PbSiP2 (space group I-42d, tetragonal), at the lattice parameters of CdSiP2 by r2SCAN -> lowest Γ-point phonon frequency excluding acoustic modes (imaginary reported as negative) -88.98 1/cm
ordered SnS0.5Se0.5Te (space group P3m1, trigonal) by HSE06+D3(BJ) -> volume per atom 26 Å3/atom
Y2Sc3In2N7 (space group R3m, rhombohedral), biaxially strained by -4.5% in the (0001) plane by r2SCAN (remark: without LO-TO splitting) -> top zone-centre optical mode 680 1/cm
ZrSnSe4 (space group P2/m, monoclinic) by rev-vdW-DF2 -> N(E) within ~0.2 eV of EF 0.309 states/eV per atom
33R-SiC (space group R3m, rhombohedral), biaxially strained by +1.5% in the (0001) plane by DD-RSH-CAM (remark: doubtful: the result may have an error that comes from the set-up or the analysis) -> calculated minimum direct energy gap 5.369 eV; vs experiment: unstrained SiC (cubic, F-43m): smallest direct gap 6.0 eV (300 K)
AgGaTe2 (space group I-42d), +1.2% shear strain between [100] and [001] by r2SCAN -> energy difference ΔE with respect to the unstrained lattice 0.334 meV per atom, shear stress 0.293 GPa
Li2SrGeSe2S2 (space group Fmm2, orthorhombic) by PET-OMAD-S (machine-learned potential) (remark: without LO-TO splitting) -> top zone-centre optical mode 380 1/cm
Rb2TeS2 (space group Cmc21, orthorhombic), biaxially strained by +1% in the (001) plane by r2SCAN -> volume per atom 33 Å3/atom
ordered Hf0.5Zr1.5ZnIn (space group I4mm, tetragonal) by PBEsol -> E_f -0.3 eV atom⁻¹
B4N2PAs (space group R3m, rhombohedral) by PBEsol -> stiffness matrix element C33 561.6 GPa, stiffness matrix element C44 142.4 GPa, VRH Poisson's ratio 0.232, Vickers hardness (empirical model) 20.30 GPa, longitudinal sound velocity vl (polycrystalline) 9.775 km s⁻¹, vt (polycrystal) 5.775 km s⁻¹
Co2FeSi (space group Fm-3m), -1.2% uniaxial strain along [001] by LDA -> magnetic moment per atom 1.2 μB per atom; vs experiment: unstrained Co2FeSi (Fm-3m): saturation moment per atom 1.45 μB (polycrystal, 4.2 K, SQUID magnetometry)
SrZrAs2O8 (space group C2/m, monoclinic) by PBE0+SOC -> calculated minimum direct energy gap 6.239 eV